compound  symmetry  expt.  theory  V/N [Å^3/atom]
HgMoO4  Pmn21  HgMoO4 (C2/c): volume 13.58 Å³/atom (diffraction)  r2SCAN+D4  15.4